DFT results

crystal	symmetry	case	theory	remark	result	experimental value
yttrium orthoniobate (YNbO4)	No. 2	-	GGA-PBE	-	hole effective mass (harmonic mean over directions) 1.889 m₀	-
SbGaN2	No. 156	-	MACE-MPA-0 (machine-learned potential)	-	volume per atom 17 Å^3/atom	-
ordered MoSe0.75Te1.25	No. 6	-	DFT-LDA	doubtful	electron effective mass m* 0.53 m₀	-
PdNi3	No. 187	-	revPBE	-	density of states N(E) averaged over approximately E_F ± 0.2 eV 2.002 states/eV per atom; avg. Fermi velocity v_F 1.979 10⁵ m/s; spin polarisation of the electronic states near the Fermi level -80.91 %; max. atomic spin moment m_s 0.760 μ_B	-
Y2GeSiO7	Cm	-1% uniaxial strain along [001]	HSE06@PBE	-	calculated minimum direct energy gap 6.326 eV	-
Cu4AgAs3S4	No. 6	-	GGA-PBE	-	minimum distance from S to its nearest neighbors 2.234 Å; maximum first-shell bond length around sulfur 2.444 Å	-
CuPt-ordered GaP0.5As0.5	-	-	GW (G0W0 from PBEsol)	-	calculated E_gap 1.8 eV	GaP0.5As0.5 (alloy, F-43m): band gap 2.0 eV (300 K)
Li2SrNb2O7	Cmcm	-0.5% uniaxial strain along [010]	PET-MAD-S 1.6 (machine-learned potential)	-	volume per atom 12 Å^3/atom	unstrained Li2SrNb2O7 (Cmcm): volume 11.74 Å³/atom (diffraction)